First-principles data

| compound | symmetry | system | functional | remark | result | measured |
|---|---|---|---|---|---|---|
| Pd2AsTe(100) surface | P21/c | slab thickness = 8.1 Å | HSE06 | - | calculated energy gap 0.00 eV | - |
| B4PAs2Sb | Pmm2 | neutral antisite As on the Sb sublattice (AsSb), 32-atom supercell, referenced to the pure elements | vdW-DF-cx | doubtful: it includes the strain energy of another functional's geometry | defect formation energy -1.13 eV | - |
| Ag3Ni5 | Cmmm | - | PBEsol | - | total magnetic moment per atom 0.25 μB per atom | - |
| Cs2SnBr4I2 | I4/mmm | (100) surface, 11.9 Å film | HISS | - | E_vac − E_CBM 4.84 eV | - |
| BSe | Fmm2 | 2D sheet, 1L nanosheet | HISS | - | calculated lowest direct band-gap energy E_dir 4.791 eV; m_h* (harmonic average over directions) 0.207 m₀ | - |
| GeS2 | I-42d | Cd substituting for Ge (CdGe), on 1 of 10 sublattice sites | N12 | - | total spin moment m_s of the cell 1.951 μ_B; largest on-site spin moment 0.207 μ_B | - |
| ZrAuAl2 | P4/mmm | Zn substituting for Al, 1 in 16 | WC | doubtful: it includes the strain energy of another functional's geometry | substitutional energy 0.43 eV | - |
| NiPdHf2Si4 | Pm | - | OFR2 | - | D(E) averaged from about 0.4 eV below to about 0.4 eV above E_F 0.474 states/eV per atom | - |
| Sc4RuAg3 | P4/mmm | (110) surface, 9.2 Å film | PBEsol | - | specific surface energy 1.42 J m-2 | - |
| Hf4NbC5 | R-3m | - | HSE06 | - | D(E) averaged from about 0.4 eV below to about 0.4 eV above E_F 0.161 states/eV per atom | - |
| Bi2RuO6 | C2/m | Se substituting for Bi (SeBi) (8-fold site), on 1 of 8 sublattice sites | PBEsol | - | substitutional energy 2.16 eV | - |
| LaMg8Ca3 | R3m | - | HISS | - | D(E) averaged from about 0.4 eV below to about 0.4 eV above E_F 0.576 states/eV per atom | - |
| cubic TaKO3 | - | Cs substituting for K (CsK), dopant: Cs, 14.3% | r2SCAN | - | calculated widest gap in the density of states around E_F 2.532 eV; calculated ε(lowest unoccupied) − ε(highest occupied) 2.532 eV | undoped TaKO3 (Pm-3m): band gap = 3.5 eV (powder, diffuse reflectance) |
| TaTi2Hf3N6(010) surface | C2/m | slab thickness = 9.3 Å | HISS | - | D(E) averaged from about 0.2 eV below to about 0.2 eV above E_F 0.278 states/eV per atom | - |
| Co6BSn2(111) surface | Fm-3m | slab thickness = 12.9 Å | HSE06 | doubtful: it includes the strain energy of another functional's geometry | specific surface energy -1.10 J m-2 | - |
| BaSr2Au6 | P6/mmm | - | PET-OMat-S (machine-learned potential) | - | heat of formation -0.74 eV per atom | - |